Crystal, Symmetry, System, observed, Functional, Calculated lowest direct band-gap energy E_dir [eV]
MgZn2O3 (010) surface, #9, 14.5 Å thick, "MgZn2O3 (alloy, P63mc): band gap = 3.99 eV (film, optical transmission)", HISS, 4.218
RbKCaH4, I4mm, "(100) surface, 8.8 Å film", -, hybrid DFT (HSE06), 4.110
ordered Cd0.8Zn0.2Se0.4Te0.6 (11-20) surface, #160, 6.6 Å thick, -, optPBE-vdW, 1.398
MgBe2S3, #9, -, -, hybrid DFT (HSE06), 4.376
ordered Hf0.25Zr0.25Ti0.5Se2, #12, "two-dimensional crystal, 1L", -, HSE06+D3(BJ), 0.591
K3Cl2I (11-20) surface, #164, 9.2 Å thick, -, DFT-LDA, 3.388
BaCaTe4, P4/nbm, "(100) surface, 6.9 Å film", -, hybrid DFT (HSE06), 2.055
ScInZnSe3 (001) surface, #11, 9.7 Å thick, -, WC, 1.530